First-principles data

* TiSiC2 [P3m1]: rSCAN calculated band gap 1.45 eV
* CuZnO$_2$ [P3m1], applied [1$\bar{1}$00]–[0001] shear of +1.12%: r²SCAN+D4 calculated band gap 0.00 eV
* cinnabar HgTe [P3$_1$21]: DFT-PBE calculated band gap 0.36 eV; vs lab value: HgTe (zincblende, F-43m): band gap 0.0 eV (298 K, zero-gap, direct)
* rock-salt MgO: HSE06@PBE calculated band gap 6.52 eV; vs lab value: band gap 7.8 eV